{"formula": "In5As2Sb3", "sg": "I-4m2", "xc": "PET-OMAD-S (machine-learned potential)", "formation energy [eV/atom]": -0.11}
{"formula": "hcp yttrium(11-20) slab", "sg": "P63/mmc", "case": "9.0 Å film", "xc": "GGA-PBE", "work function [eV]": 2.94, "measured": "Y (hcp, P63/mmc): work function 3.1 eV (polycrystal)"}
{"formula": "Ga3AsSb2", "sg": "Imm2", "case": "(100) surface, 6.3 Å film", "xc": "WC", "work function [eV]": 4.67}
{"formula": "SiGe", "sg": "Imm2", "case": "Al incorporated on the Si sublattice (site 1 of 3), 1 in 15", "xc": "GGA-PBEsol", "substitution energy [eV]": 0.65}
{"formula": "NbTaC(11-20) slab", "sg": "P3m1", "case": "6.3 Å film", "xc": "GGA-PBE", "density of states within about 0.2 eV of the Fermi level [states/eV per atom]": 0.944}
{"formula": "In4Se3S", "sg": "Cm", "case": "atomically thin sheet, 1 layer", "xc": "PBE+D3(BJ)", "formation energy [eV/atom]": -0.45}
{"formula": "W2TiCN2", "sg": "P-6m2", "case": "Mn incorporated on the W sublattice, 1 in 8", "xc": "GGA-PBEsol", "remark": "doubtful", "lattice constant a [Å]": 2.850, "lattice constant c [Å]": 8.308, "mean distance from the doped site to its 6 nearest neighbours [Å]": 2.126, "change in volume per atom [%]": -1.823}
{"formula": "SnCuNi2", "sg": "Amm2", "case": "Ga incorporated on the Sn sublattice (site 1 of 2), 1 in 8", "xc": "LDA", "density of states within about 0.4 eV of the Fermi level [states/eV per atom]": 0.613}
{"formula": "GeSi2O6", "sg": "C2", "case": "neutral missing Si atom, 36-atom cell, from the pure elements", "xc": "LDA", "remark": "doubtful: it includes the strain energy of another functional's geometry", "formation energy [eV]": 16.07}
{"formula": "In8CuAu(010) slab", "sg": "C222", "case": "11.9 Å film", "xc": "GGA-PBEsol", "surface energy [J/m2]": 0.54}
{"formula": "HInO2(100) slab", "sg": "Pmn21", "case": "9.9 Å film", "xc": "GGA-PBE", "electron affinity [eV]": 4.72}
{"formula": "magnesium germanium nitride", "sg": "R-3m", "case": "C incorporated on the N sublattice, 1 in 14", "xc": "HSE", "remark": "doubtful", "calculated gap between filled and empty levels [eV]": 0.961}
{"formula": "bismuth selenide", "sg": "Pnma", "xc": "HSE", "calculated band gap [eV]": 1.46, "measured": "Bi2Se3 (rhombohedral alpha, R-3m): band gap 0.35 eV"}
{"formula": "zinc silicate phase II", "case": "In incorporated on the Si sublattice, 1 in 4", "xc": "MACE-MPA-0+D3(BJ) (machine-learned potential)", "substitution energy [eV]": 5.80}
{"formula": "indium nitride", "sg": "F-43m", "xc": "GGA-PBEsol", "highest zone-centre vibration of the computed cell [cm⁻¹]": 560.6}
{"formula": "Zn4CdS5", "sg": "R3m", "case": "N incorporated on the S sublattice (site 2 of 5), 20% N", "xc": "GGA-PBE", "net spin moment of the cell [μB]": 0.903, "largest spin moment on one atom [μB]": 0.504}
{"formula": "In3As2Sb", "sg": "P1", "case": "Mg incorporated on the In sublattice (site 4 of 6), 1 in 12", "xc": "GGA-PBEsol", "lattice constant a [Å]": 4.301, "lattice constant b [Å]": 7.719, "lattice constant c [Å]": 11.70, "mean distance from the doped site to its 4 nearest neighbours [Å]": 2.684, "change in volume per atom [%]": -0.727}
{"formula": "2H-silicon carbide(11-20) slab", "sg": "P63mc", "case": "4.6 Å film, hydrogen-capped", "xc": "GGA-PBEsol", "electron affinity [eV]": 1.99}
{"formula": "Ga3NAs2(11-20) slab", "sg": "P3m1", "case": "3.7 Å film", "xc": "GGA-PBE", "remark": "doubtful: it includes the strain energy of another functional's geometry", "surface energy [J/m2]": 0.15}
{"formula": "half-Heusler LuPtBi", "sg": "F-43m", "case": "(110) surface, 4.7 Å film", "xc": "optB88-vdW", "calculated band gap [eV]": 0.00}
{"formula": "aluminum nitride(110) slab", "sg": "F-43m", "case": "10.9 Å film", "xc": "GGA-PBE", "electron affinity [eV]": 3.04, "measured": "AlN (wurtzite, P63mc): electron affinity 1.9 eV (298 K)"}
{"formula": "vacancy-ordered double perovskite Cs2SnCl6", "sg": "Fm-3m", "xc": "r²SCAN", "volume [Å³/atom]": 31.8, "measured": "volume 30.78 Å³/atom (diffraction)"}
{"formula": "anti-CdCl2-type diyttrium carbide(11-20) slab", "case": "3.6 Å film", "xc": "GGA-PBE", "calculated band gap [eV]": 0.00, "measured": "bulk Y2C (R-3m): band gap 0 eV (metallic, no gap)"}
{"formula": "TaZrB4", "sg": "P6/mmm", "case": "W incorporated on the Zr sublattice, 1 in 4", "xc": "LDA", "density of states within about 0.4 eV of the Fermi level [states/eV per atom]": 0.281}